DFT results

Formula, Space group, System, Method, Remark, Result, observed
ZrTiCo2Cu2In2, P-4m2, -1.6% biaxial strain in the (110) plane, r2SCAN+SOC, -, calculated band gap 0.00 eV, -
NiAs-type aluminium arsenide, #194, -2.4% biaxial strain in the (0001) plane, GFN1-xTB (tight binding), doubtful: it relaxed to a cell whose proportions differ from the given one's by over 8%, mean atomic volume 16.3 Å³/atom, unstrained AlAs (F-43m): volume 22.67 Å³/atom (diffraction)